Computed values

1. Li4CuNb5O10 (P-6m2): r²SCAN+U with the gap of HSE06, with independent particles film extinction coefficient at 365 nm 0.80, n_film(365 nm) 3.43
2. Pd3PtI4Br4 (P21): an optimally tuned hybrid with spin-orbit coupling computed VBM–CBM gap 2.08 eV
3. 2H-tin(IV) sulfide: r2SCAN mass density 4.14 g/cm3, energy above the convex hull of competing phases -82 meV atom⁻¹, E_coh 3.55 eV per atom [experiment: density = 4.5 g/cm³ (berndtite, synthetic), cohesive energy = 3.49 eV per atom (heats of formation)]
4. Cu2In2SnS5 (P1): optB86b-vdW mass density 4.72 g/cm3
5. OsBe (P-6m2), (11-23) surface: r2SCAN (remark: perhaps lowered by a distortion) γ_surf 2.55 J m-2
6. Lu2Ge2O7 (lutetium pyrogermanate) (C2/m): r²SCANh computed VBM–CBM gap 5.51 eV
7. AuAsTe (C2/c), temperature: 300: r²SCAN+rVV10 r2SCAN-BTE phonon thermal conductivity at 300 K, maximised over all directions 5.06 W m-1 K-1, average lattice thermal conductivity κ_L at 300 K without isotope scattering (Boltzmann transport equation, r2SCAN) 3.79 W m-1 K-1, fractional four-phonon contribution to the inverse lifetime of heat-carrying phonons at 300 K from Boltzmann transport theory at the r2SCAN level 8.4 %, r2SCAN BTE mean free path Λ_50 at 50% thermal conductivity accumulation at 300 K 45.2 nm, r2SCAN phonon thermal conductivity in the a direction at 300 K from Boltzmann transport theory 4.58 W m-1 K-1, b-axis lattice thermal conductivity at 300 K from the Boltzmann transport equation with r2SCAN 1.95 W m-1 K-1
8. SnONH (Pnma), (100) surface: r²SCAN+rVV10 γ_surf 1.45 J m-2
9. Si3N4 (silicon nitride) (C2/m): r2SCAN volume per atom 11.3 Å³/atom [experiment: Si3N4 (P63/m): volume = 10.39 Å³/atom (150 K, diffraction)]
10. Li2CdSi (P63/mmc): r²SCAN+rVV10 incompressibility 46 GPa
11. Sc7Ti4N12 (P-1): r2SCAN energy above the convex hull of competing phases 25 meV atom⁻¹, electronic DOS g(E_F) 0.11 per eV per atom
12. RbAl3GeSb2 (Ama2): HSE06 computed VBM–CBM gap 0.35 eV
13. TaGeAs (P4/nmm), gap: HSE06: Meep, on r²SCAN mask's best-focus shift between two pitches 9.9 nm, image contrast of the mask's dense lines 90.9 %
14. InSbS (C2/m): r²SCAN+rVV10 r2SCAN-BTE phonon thermal conductivity at 300 K, maximised over all directions 9.76 W m-1 K-1
15. Zr11N12 (P-3m1): r2SCAN mass density 6.80 g/cm3, energy above the convex hull of competing phases 10 meV atom⁻¹, E_coh 7.11 eV per atom, electronic DOS g(E_F) 0.30 per eV per atom
16. SrCdSn2O6 (R-3), (0001) surface: r2SCAN γ_surf 0.67 J m-2
17. YIrS3 (Pnma): r2SCAN volume per atom 18.5 Å³/atom
18. Cs2HgPdF6 (Fm-3m): r2SCAN net spin moment 0.00 μB per atom
19. NaGeTe2 (P2/m), (010) surface: r2SCAN γ_surf 0.31 J m-2
20. AcP (Fm-3m), temperature: 300: r²SCAN+rVV10 phonon thermal conductivity along the c axis at 300 K from r2SCAN Boltzmann transport calculations 12.68 W m-1 K-1
21. CuRuSe4 (P21/c): r2SCAN heat of formation -0.32 eV per atom
22. GeSb3Se6 (R3): vdW-DF3-opt2 heat of formation -0.13 eV per atom
23. SiS2F12 (R-3), (0001) surface: r²SCAN+rVV10 E_vac − E_VBM 7.95 eV
24. hexagonal copper monosulfide, (11-20) surface: r2SCAN γ_surf 0.48 J m-2
25. Mg2ZnO3 (Immm): DD-RSH-CAM with spin-orbit coupling computed smallest vertical gap relative to the band gap E_g, both from DD-RSH-CAM 0.41 eV
26. Li4Ag2Te3 (P-3m1), (0001) surface: r²SCAN+D4 γ_surf 0.31 J m-2
27. CrMnCo4GaSn (P4/mmm): r2SCAN computed VBM–CBM gap 0.00 eV
28. ScCo4Cd (F-43m): r2SCAN volume per atom 13.7 Å³/atom
29. YAl(BO3)2 (R-3), temperature: 300: r2SCAN r2SCAN-BTE phonon thermal conductivity at 300 K, maximised over all directions 12.51 W m-1 K-1, average lattice thermal conductivity κ_L at 300 K without isotope scattering (Boltzmann transport equation, r2SCAN) 11.71 W m-1 K-1, fractional four-phonon contribution to the inverse lifetime of heat-carrying phonons at 300 K from Boltzmann transport theory at the r2SCAN level 3.7 %, r2SCAN BTE mean free path Λ_50 at 50% thermal conductivity accumulation at 300 K 48.9 nm, r2SCAN phonon thermal conductivity in the a direction at 300 K from Boltzmann transport theory 12.51 W m-1 K-1, b-axis lattice thermal conductivity at 300 K from the Boltzmann transport equation with r2SCAN 12.51 W m-1 K-1
30. InGe2Te (P-3m1), carriers: both: HSE06 minimum direct CB1–CB2 splitting near the CBM (HSE06, up to 5 eV) 0.06 eV, smallest principal hole effective mass (HSE06) 0.11 m0, largest principal hole effective mass (HSE06) 0.87 m0, assured hole density-of-states effective mass (HSE06) 0.82 m0, hole Fermi surface complexity factor (HSE06) 5.4, assured N_v*K* for holes (HSE06) 5.4
31. CuTaO3 (C2/m): r²SCAN+U mass density 6.65 g/cm3, energy above the convex hull of competing phases 35 meV atom⁻¹
32. Sn13O24 (P42/m): r2SCAN incompressibility 152 GPa